{"compound": "PbFI", "system": "ultrathin sheet", "method": "HSE03", "theoretical band gap [eV]": 3.02}
{"compound": "CoAu5Ga2Bi2", "space_group": "P3m1", "method": "r²SCAN", "electronic density of states near the Fermi level (within about 0.2 eV) [states/eV per atom]": 0.411}
{"compound": "Hf3Pb", "space_group": "Cmcm", "method": "LAK", "electronic density of states near the Fermi level (within about 0.2 eV) [states/eV per atom]": 0.700}
{"compound": "Sc2InN", "space_group": "R-3m", "system": "+1% uniaxial strain along [0001]", "method": "r²SCAN", "cell volume per atom [Å^3/atom]": 17.3}
{"compound": "KGaTe2", "space_group": "I-42d", "method": "rSCAN", "remark": "doubtful: it includes the strain energy of another functional's geometry", "heat of formation [eV/atom]": -0.80}
{"compound": "Zn6Hg2S6TeSe", "space_group": "Imm2", "method": "HSE06", "longest center-to-vertex distance in the Te coordination polyhedron [Å]": 2.601}
{"compound": "Ba2AgSbO6", "space_group": "I4/m", "system": "-1.2% uniaxial deformation along [001]", "method": "HSE06", "average transverse strain [%]": 0.317}
{"compound": "Ca2Pt2Zn", "space_group": "Immm", "method": "MACE-MPA-0 (machine-learned potential)", "VRH shear modulus G [GPa]": 33.58, "Hill-averaged Young's modulus [GPa]": 86.95, "ν_VRH": 0.295, "polycrystalline P-wave velocity [km/s]": 3.727, "v_t (polycrystal) [km/s]": 2.011, "Debye temperature from elastic constants [K]": 240.6}
{"compound": "Ti3Mo3CN5", "space_group": "P3m1", "method": "OFR2", "electronic density of states near the Fermi level (within about 0.4 eV) [states/eV per atom]": 0.502}
{"compound": "CoNiAl2", "space_group": "Pmma", "method": "LDA", "remark": "doubtful: it includes the strain energy of another functional's geometry", "heat of formation [eV/atom]": -0.69}
{"compound": "carbon disulphide", "space_group": "P4_2/mnm", "method": "HSE06+D3", "mass density [g/cc]": 1.358, "nearest-neighbor distance averaged over all atoms [Å]": 1.541, "lattice constant a [Å]": 5.448, "c lattice constant [Å]": 6.275, "avg. 1NN shell distance (S site) [Å]": 1.541, "observed": "CS2 (Cmce): density 1.554 g/cm³"}
{"compound": "BaSrTi2O6", "space_group": "P4/mmm", "method": "PBEsol", "cell volume per atom [Å^3/atom]": 12.2}
{"compound": "Ti3FeAl4", "space_group": "P4/mmm", "method": "RPA@PBEsol", "remark": "doubtful: it includes the strain energy of another functional's geometry", "heat of formation [eV/atom]": -0.35}
{"compound": "HfSn2SiO8", "space_group": "Pmmm", "method": "HSE06", "mass density [g/cc]": 7.123, "nearest-neighbor distance averaged over all atoms [Å]": 1.943, "lattice constant a [Å]": 6.158, "b-axis lattice constant [Å]": 6.519, "c lattice constant [Å]": 6.643}
{"compound": "Sc3HfCd4", "space_group": "P4/mmm", "method": "optPBE-vdW", "cell volume per atom [Å^3/atom]": 21.9}
{"compound": "GaAl3P3As", "space_group": "P3m1", "method": "PBEsol+D3(BJ)", "second-order elastic constant C33 [GPa]": 174.9, "second-order elastic constant C44 [GPa]": 34.35, "ν_VRH": 0.288, "empirically predicted hardness H_V [GPa]": 6.518, "polycrystalline P-wave velocity [km/s]": 6.729, "v_t (polycrystal) [km/s]": 3.669}
{"compound": "Sr5MoCr4O15", "space_group": "P1", "method": "r²SCAN", "magnetization M [μB/atom]": 0.00}
{"compound": "Pb2CdBeTe4", "space_group": "P3m1", "method": "LDA", "average electron effective mass [m₀]": 0.59}
{"compound": "TiPtAg2", "space_group": "P2_1/m", "method": "PBEsol", "heat of formation [eV/atom]": -0.35}
{"compound": "W3SiC", "space_group": "Cmcm", "method": "PBEsol", "electronic density of states near the Fermi level (within about 0.2 eV) [states/eV per atom]": 0.669, "VRH shear modulus G [GPa]": 91.41, "Hill-averaged Young's modulus [GPa]": 247.7, "ν_VRH": 0.355, "polycrystalline P-wave velocity [km/s]": 5.190, "v_t (polycrystal) [km/s]": 2.460}
{"compound": "Cu2InGaTe4", "space_group": "Pmm2", "method": "HSE06", "theoretical band gap [eV]": 0.77, "observed": "Cu2InGaTe4 (alloy, I-42d): band gap 1.27 eV (film, optical absorption)"}
{"compound": "Li2AgF3", "space_group": "P-3m1", "system": "under an applied pressure of 1.5 GPa", "method": "HSE06+BSE", "lowest direct exciton binding energy [eV]": 1.780, "energy of the first bright exciton [eV]": 3.393}
{"compound": "Ti3Nb3Pb2", "space_group": "R32", "method": "r²SCAN", "cell volume per atom [Å^3/atom]": 18.8}
{"compound": "cubic lanthanum orthoferrite", "method": "TM", "remark": "doubtful", "cell volume per atom [Å^3/atom]": 11.3, "observed": "LaFeO3 (Pnma): volume 12.14 Å³/atom (275 K, diffraction)"}